DFT results

At the r²SCAN level, Ti2CoAl3 (R-3m) (at 2 GPa) shows a cell length a of 5.043 Å, a c lattice constant of 11.76 Å, a density of 4.530 g/cm^3, a nearest-neighbor distance averaged over all atoms of 2.572 Å, a minimum first-shell distance around Co of 2.442 Å and a d_max from Co to its first coordination shell of 2.442 Å. At the r²SCAN level, MnP-type PtGe (Pnma) (+3% equibiaxial strain in (001)) shows a cell length a of 5.949 Å, a cell length b of 3.829 Å, a c lattice constant of 5.935 Å, a density of 13.15 g/cm^3, a nearest-neighbor distance averaged over all atoms of 2.489 Å and a minimum first-shell distance around Pt of 2.489 Å. As measured, PtGe (Pnma) has a = 5.732, b = 3.701, c = 6.088 Å (diffraction, on the paper's own axes).